Computed values

Q: What does r2SCAN+rVV10 give for Be3Zn2Te5 (space group R3m)?
A: The volume per atom is 24.7 Å³ per atom.

Task: estimate the MACE-MPA-0 (machine-learned potential) result for ScAl4As5 (scandium aluminum arsenide) (space group No. 82).
Answer: lowest optical phonon frequency at Γ (imaginary shown as negative) 81.78 1/cm

Q: What does HSE06 give for SrRuTeO6 (space group P312) (-1.6% uniaxial strain along [0001])?
A: The maximum spin magnetic moment on a single atom is 1.338 μB, the strain energy per atom is 1.076 meV atom⁻¹ and the stress along the uniaxial loading direction (positive for tension) is -1.522 GPa.

Task: estimate the r2SCAN result for CsI2 (space group C2/m) (+4.5% shear strain between [010] and [100]).
Answer: lowest optical phonon frequency at Γ (imaginary shown as negative) 13.78 1/cm, mean high-frequency relative permittivity 4.058 and long-wavelength refractive index n_∞ averaged over polarisation directions 2.015

Task: estimate the r2SCAN result for rock salt CHf.
Answer: density of electronic states g(E) within roughly 0.2 eV on either side of the Fermi level 0.117 states/eV per atom, Voigt–Reuss–Hill shear modulus 199.4 GPa, modulus of elasticity (Hill average) 473.8 GPa, elastic stiffness constant C11 536.7 GPa, elastic stiffness constant C12 111.6 GPa and elastic stiffness constant C44 191.0 GPa
In the lab, CHf (Fm-3m) shows a shear modulus of 179 GPa (ceramic, 298 K, self-bonded sintered compact), a Young's modulus of 461 GPa (room-temperature experiment of Brown et al. 1966), a C11 of 500 GPa (B1 NaCl, 298 K), a C12 of 114 GPa (B1 NaCl, 298 K) and a C44 of 180 GPa.

Q: What does DD-RSH-CAM give for CdGeP2 chalcopyrite (-1.5% uniaxial strain along [001])?
A: The theoretical minimum direct band gap is 1.651 eV.
As measured, unstrained CdGeP2 (chalcopyrite, I-42d) has a band gap of 1.72 eV (298 K, direct).

Task: estimate the PET-OMat-S (machine-learned potential) result for RuCoNi2Si8 (ruthenium cobalt nickel silicide) (space group No. 123).
Answer: lowest optical phonon frequency at Γ (imaginary shown as negative) 144.3 1/cm

Task: estimate the r2SCAN result for NaGaTe2 (sodium gallium telluride) (space group No. 115).
Answer: formation enthalpy -0.66 eV per atom

Q: What does SevenNet-l3i5 (machine-learned potential) give for FeNiCo2Ge8 (iron nickel cobalt germanide) (space group No. 71) (remark: doubtful: it relaxed to a cell whose proportions differ from the given one's by over 8%)?
A: The volume per atom is 17.0 Å³ per atom.

Task: estimate the PBEsol result for Au2In2TeSe3 (space group C2).
Answer: transverse sound velocity v_t of the polycrystalline aggregate 1.245 km/s and Debye temperature from elastic constants 138.2 K

Task: estimate the PBEsol result for the Ag-Y-Sc compound AgY2Sc (space group No. 123).
Answer: elastic stiffness constant C13 51.80 GPa, elastic stiffness constant C33 60.83 GPa, elastic stiffness constant C44 42.26 GPa, Drude plasma energy ħω_p averaged over directions 3.417 eV, intraband plasma frequency ω_p (E ∥ ab) 3.754 eV and ħω_p,c 2.616 eV

Q: What does PBEsol give for Rb2CdF4 (rubidium cadmium fluoride) (space group No. 139)?
A: The compression modulus is 41 GPa.

Q: What does rVV10 give for epsilon-InSe (+3.38% shear strain between [1-100] and [0001])?
A: The lowest optical phonon frequency at Γ (imaginary shown as negative) is 16.56 1/cm.

Q: What does SG4 give for V3TaN (space group Pm-3m)?
A: The density of electronic states g(E) within roughly 0.2 eV on either side of the Fermi level is 1.059 states/eV per atom.

Q: What does PET-OMat-S (machine-learned potential) give for Sc2Cu2C (scandium copper carbide) (space group No. 166)?
A: The Voigt–Reuss–Hill shear modulus is 35.66 GPa, the modulus of elasticity (Hill average) is 94.42 GPa, the elastic stiffness constant C11 is 143.4 GPa, the elastic stiffness constant C12 is 57.47 GPa, the elastic stiffness constant C13 is 68.07 GPa and the elastic stiffness constant C33 is 130.6 GPa.

Task: estimate the r2SCAN+D3(BJ) result for Mg2CaI6 (magnesium calcium iodide) (space group No. 12).
Answer: theoretical minimum direct band gap 4.079 eV